Computed values

MgSn2O3 (Pnma, orthorhombic) / r2SCAN / shear modulus 34 GPa / Young's modulus 84 GPa
CaMgNi4 (F-43m) / revTPSS / volume 14 Å³ per atom
Ba3GeO (Pnma), temperature: 300 / HSE06 / lattice thermal conductivity along c at 300 K by the Boltzmann equation in HSE06 1.12 W/(m K); vs lab value: thermal conductivity = 0.77 W/(m K) (polycrystal, 80.4% dense, 300 K, less the electrons' part, laser flash)
Ba4Zn3Ga (Pmm2, orthorhombic) / r²SCAN+rVV10 / shear modulus 11 GPa / Young's modulus 29 GPa
Zn2SiO4-III (Pnma) / r2SCAN / bulk modulus 87 GPa
SrCu4P3 (P4/mmm, tetragonal) / isotropic Eliashberg theory in r²SCAN / superconducting temperature by isotropic Eliashberg theory in r2SCAN, with any correction for spin-orbit coupling 0.0 K
GdFeO3 (Pnma) / Boltzmann equation in r²SCAN+U / share of the lattice thermal conductivity that is tunnelling between modes at 300 K by the Boltzmann equation in r2SCAN+U 8.11 % / mean width of the phonons, as a share of their frequency, in r2SCAN+U at 300 K 2.4 %
As2Se3 (P21/c) / r²SCAN+rVV10 / lattice thermal conductivity in its best direction at 300 K by the Boltzmann equation in r2SCAN 3.26 W/(m K)
MgFeGaO4 (P4122, tetragonal) / r2SCAN / largest atomic moment 3.92 μB / magnetisation 0.00 T / lead of parallel spins over the best other order -14 meV per magnetic atom
Ca2BiMnO6 (P21/c), temperature: 300 / Boltzmann equation in the hybrid HSE06 / mean width of the phonons, as a share of their frequency, at 300 K by the Boltzmann equation in HSE06 3.41 % / share of the lattice thermal conductivity that is tunnelling between modes at 300 K by the Boltzmann equation in HSE06 30.88 %
V3N2 (P31m, trigonal) / r2SCAN / volume 10 Å³ per atom
Cu2BeGeTe4 (I-42m, tetragonal) / r²SCAN+rVV10 / shear modulus 29 GPa / Young's modulus 74 GPa
NaZn4Sb3 (P63/mmc, hexagonal), (11-21) face / r²SCAN+rVV10 / surface energy 0.5 J/m²
BaAuSi (P213) / r2SCAN / density 7.57 g/cm³ / energy above competing phases 13 meV/atom / cohesive energy 4.07 eV/atom / states at Fermi level 0.34 per eV per atom
LiMnCl3 (R-3, rhombohedral) / r²SCAN+U+rVV10 / shear modulus 17 GPa / Young's modulus 43 GPa
TaMo8 (I4/mmm, tetragonal) / r2SCAN / formation energy -0.1 eV per atom
SrAgIn4 (Cmcm, orthorhombic) / r2SCAN / density 6.99 g/cm³ / energy above competing phases 7 meV/atom / cohesive energy 2.73 eV/atom / states at Fermi level 0.30 per eV per atom
LaZnPO (P4/nmm) / r2SCAN / formation energy -2.1 eV per atom
Zr6ZnIn5 (Cmmm, orthorhombic) / r2SCAN / resistivity at 300 K of a square wire 8 nm wide in r2SCAN, with any correction for spin-orbit coupling 30.2 μΩ cm / Drude lifetime of the electrons at 300 K in r2SCAN, with any correction for spin-orbit coupling 11.1 fs / phonon-limited resistivity at 77 K by Ziman's formula 3.87 μΩ cm / plasma energy in r2SCAN, with any correction for spin-orbit coupling 4.48 eV / rise of the phonon-limited resistivity with temperature at 300 K in r2SCAN, with any correction for spin-orbit coupling 0.354 % per K / ratio of the highest to the lowest resistivity by direction in r2SCAN, with any correction for spin-orbit coupling 3.21
LiCoSbO4 (Imma, orthorhombic) / r2SCAN / bulk modulus 109 GPa
Cs3Bi (Fm-3m) / HSE06, with r²SCAN's spin-orbit correction / theoretical band gap in the photodiode 0.59 eV
HfNb3C4 (Cmmm, orthorhombic), (201) face / r2SCAN / surface energy 1.7 J/m²
SrBi3Fe3TiO12 (R3) / r²SCAN+U / mean linear thermal expansion at 300 K in the full quasi-harmonic approximation by r2SCAN+U 8.9 10⁻⁶/K / share of the positive part of the expansion at 300 K that modes with a negative Grüneisen parameter cancel, by r2SCAN+U 3 %
LiMoS2 (P-1, triclinic) / r2SCAN / theoretical band gap 1.2 eV